SiGe (P63/mmc, No. 194) (+2.4% axial strain along [11-20] at fixed cross-section) was studied in PET-OMat-S (machine-learned potential) (remark: without LO-TO splitting), where its maximum zone-center phonon frequency (no LO-TO splitting) equals 453 cm-1. In experiments on Si0.5Ge0.5 (diamond-type random alloy, Fd-3m), the highest zone-centre phonon is 490 cm⁻¹ (film, 300 K, Raman scattering).